Computed values

tetragonal FeO4Ra2 [I4/mmm, tetragonal]
functional: r²SCAN
remark: the crystal is unstable
O2 release energy: 3.92 eV per molecule

beta-Zn2V2O7 [C2/m]
functional: r2SCAN+rVV10
calculated E_gap: 2.33 eV

KCdCrO3 [P3m1], start: HSE06
functional: spin-polarised G0W0 from HSE06 (with PBE+U's spin-orbit coupling added)
G0W0(HSE06) quasiparticle gap including SOC: 4.03 eV
exchange splitting of the conduction band minimum from G0W0 on top of HSE06 including spin-orbit coupling: 0.12 eV
energy of the lowest unoccupied d state above the CBM (G0W0 on HSE06, with SOC): 0.42 eV

tetragonal N2UZr [I41/amd, tetragonal]
functional: r²SCAN
ΔHf: -1.72 eV atom⁻¹

monoclinic BO3V [C2/c, monoclinic]
functional: GGA-PBE
D_calc: 4.47 g/cm³
E_hull (compound itself excluded from the hull): 67 meV/atom
E_coh: 6.46 eV atom⁻¹
density of states at the Fermi level: 0.30 per eV per atom

monoclinic MgO3Si [Cc, monoclinic]
functional: r²SCAN
V/N: 13.6 Å^3/atom
expt.: MgO3Si (Pbca): volume = 10.42 Å³/atom (diffraction)

monoclinic CdO3Po [Cc, monoclinic]
functional: Slack's formula on PBEsol's elastic constants
phonon thermal conductivity at room temperature (Slack model): 0.2 W/m-K

RhIrCu2Zn4 [P4/mmm]
functional: r²SCAN
total magnetic moment per atom: 0.00 μB per atom